Calculated properties

Formula	Space group	Case	Method	Remark	Result	observed
YFeCd5	P4/mmm	-	MACE-MPA-0 (machine-learned potential)	not the ground state	volume 22.9 Å³/atom	-
Co2B	I4/mcm	-1% uniaxial strain along [110]	r²SCAN	-	density of states within about 0.2 eV of the Fermi level 0.539 states/eV per atom; spin polarisation near the Fermi level -62.10 %; largest spin moment on one atom 1.460 μB	unstrained Co2B (tetragonal CuAl2-type, I4/mcm): ordered moment = 0.8 μB (for Co)